Zr2Ti3N5 (R-3m) was studied in PBE, where its cell length a equals 3.114 angstrom, its c-axis lattice parameter equals 37.96 angstrom, its D_calc equals 6.189 g/cm3, its average nearest-neighbor distance ⟨d_NN⟩ equals 2.179 angstrom, its shortest center-to-vertex distance in the Ti coordination polyhedron equals 2.156 angstrom and its longest Ti–neighbour distance in the first coordination sphere equals 2.163 angstrom.

Within PBE+D3(BJ), MoWP2Br2 (P-6m2) is found to have a cell volume per atom of 18.0 Å³/atom.

Within PBE, orthorhombic MnFePtNi (Pmmm) ((001)-plane biaxial strain: +0.5%) is found to have a cell volume per atom of 13.2 Å³/atom.

Within PBE, tetragonal Ba₂ZrTiO₆ (P4mm) (initial space group P4mm) (remark: doubtful: it includes the strain energy of another functional's geometry) is found to have a formation energy of -3.17 eV atom⁻¹.

Within vdW-DF2, CoZrH3 (Cmcm) (spins alternating (001) planes) is found to have a net magnetization of 0.00 μ_B/atom.

Ca2ZrTeO6 (C2/m) was studied in SevenNet-l3i5 (machine-learned potential), where its bulk modulus equals 137 GPa.

monoclinic BaNCTeCl (P2₁/m) ((100) plane strained biaxially by +2.4%, remaining dimensions unchanged) was studied in mBJ, where its computed direct band gap equals 3.563 eV.

Hf2Ag (I4/mmm) was studied in AM05, where its average DOS within approximately ±0.2 eV of the Fermi level equals 0.410 states/eV per atom and its mean Fermi velocity ⟨v_F⟩ equals 4.758 10⁵ m/s.

Within vdW-DF, monoclinic Li₃Mg₂Bi₂ (C2/m) is found to have an average DOS within approximately ±0.2 eV of the Fermi level of 0.322 states/eV per atom.

Within PBE, monoclinic Ag₃In₄Sb (Pm) (+0.75% [100]/[010] shear strain) is found to have an average DOS within approximately ±0.2 eV of the Fermi level of 0.362 states/eV per atom.

Within PBE, orthorhombic WMoGe₂Si₂ (Amm2) ((001)-plane biaxial strain: +1%) (remark: doubtful) is found to have an average DOS within approximately ±0.2 eV of the Fermi level of 0.148 states/eV per atom.

trigonal Mg₂AsBr (P3m1) was studied in PBE+D3(BJ), where its D_calc equals 3.262 g/cm3, its average nearest-neighbor distance ⟨d_NN⟩ equals 2.584 angstrom, its cell length a equals 4.241 angstrom, its c-axis lattice parameter equals 19.95 angstrom and its d_avg (Mg site to first-shell neighbours) equals 2.610 angstrom.

Within r2SCAN, In3Al3N5P (P3m1) (+1.6% biaxial strain in the (0001) plane) is found to have a cell volume per atom of 14.5 Å³/atom.

Within r2SCAN, bcc calcium metal is found to have a cell length a of 4.430 angstrom, a D_calc of 1.532 g/cm3 and an average nearest-neighbor distance ⟨d_NN⟩ of 3.836 angstrom. Experimentally, Ca (Im-3m) has a = 4.48 Å (β, bcc, above 443 C) and a density of 1.52 g/cm³ (bcc, 753 K).

Ga6P2AsSb3 (P3m1) was studied in PET-MAD-S 1.6 (machine-learned potential), where its formation energy equals -0.30 eV atom⁻¹.

Within PBE, orthorhombic GaAlNP (Pmm2) ((010)-plane biaxial strain: +0.5%) is found to have a computed electronic band gap of 0.00 eV.

Within PBEsol, Ta6WB7 (C2/m) is found to have a cell volume per atom of 11.7 Å³/atom.

Within HSE06@PBE, WMo3Te8 (P-6m2) (+2% uniaxial strain along [1-100]) is found to have a computed electronic band gap of 1.05 eV.

CsCl-type RhIn was studied in vdW-DF-C09 (remark: doubtful), where its mean Fermi velocity ⟨v_F⟩ equals 3.816 10⁵ m/s.

orthorhombic Ag₂Ta₂P₃Cl₃ (Amm2) was studied in MACE-MPA-0 (machine-learned potential), where its formation energy equals -0.42 eV atom⁻¹.

Within LDA, a two-dimensional crystal of Ti₂STe₂Se (isotropic in-plane strain of +0.5%) is found to have an average nearest-neighbor distance ⟨d_NN⟩ of 2.530 angstrom, a separation of the outermost nuclei along the surface normal of 3.675 angstrom, a shortest center-to-vertex distance in the Ti coordination polyhedron of 2.388 angstrom and a longest Ti–neighbour distance in the first coordination sphere of 2.745 angstrom.

beta-iron monoboride (Pnma) ((001)-plane biaxial strain: -0.75%) was studied in PBE, where its longest Fe–neighbour distance in the first coordination sphere equals 2.165 angstrom and its ε_⊥ (normal to the (001) plane) equals 0.601 %.

Within PET-OMat-S (machine-learned potential), hexagonal Si₃C₂Ge (P6₃mc) is found to have an arithmetic mean of the Voigt and Reuss shear moduli of 58.54 GPa, a Young's modulus (Voigt–Reuss–Hill average) of 153.7 GPa, a single-crystal elastic constant C11 of 217.3 GPa, a single-crystal elastic constant C12 of 86.17 GPa, a single-crystal elastic constant C13 of 96.64 GPa and a single-crystal elastic constant C33 of 240.9 GPa.

tetragonal iridium(IV) oxide (P4₂/mnm) ((001)-plane biaxial strain: +0.75%) was studied in MACE-MPA-0 (machine-learned potential), where its cell volume per atom equals 11.2 Å³/atom. Experiment gives unstrained IrO2 (P42/mnm) a volume of 10.68 Å³/atom (diffraction).

trigonal Cu₂InAlSe₄ (P3̄m1) was studied in HSE06, where its computed direct band gap equals 1.678 eV.

orthorhombic Cd₇S₃Se₂Te₂ (Imm2) was studied in PBE+D3(BJ) (remark: doubtful: it includes the strain energy of another functional's geometry), where its formation energy equals -0.50 eV atom⁻¹.

Within PBEsol, orthorhombic ZrNbSiGe (Pmm2) (remark: doubtful: it includes the strain energy of another functional's geometry) is found to have a formation energy of -0.49 eV atom⁻¹.

Within PBE+D3(BJ), monoclinic AgP₂VSe₆ (C2) is found to have a cell length a of 6.297 angstrom, a cell parameter along the b axis of 10.98 angstrom, a c-axis lattice parameter of 6.807 angstrom, a D_calc of 5.132 g/cm3, an average nearest-neighbor distance ⟨d_NN⟩ of 2.311 angstrom and an interaxial angle β in the conventional cell of 107.2 °. Experiment gives it a = 6.34, b = 11.02, c = 6.982 Å (on the paper's own axes).

Within r2SCAN+rVV10, trigonal Mo₄S₅SeTe₂ (P3m1) is found to have an average DOS within approximately ±0.4 eV of the Fermi level of 0.093 states/eV per atom.

rhombohedral LaYGa₂O₆ (R32) was studied in PET-OMat-S (machine-learned potential), where its cell volume per atom equals 11.8 Å³/atom.

CoPtCu6 (P-6m2) was studied in PBE, where its net magnetization equals 0.19 μ_B/atom.

Within PET-OMAD-S (machine-learned potential), rhombohedral KLiBrI (R3m) (at 1.5 GPa) is found to have a cell volume per atom of 28.0 Å³/atom.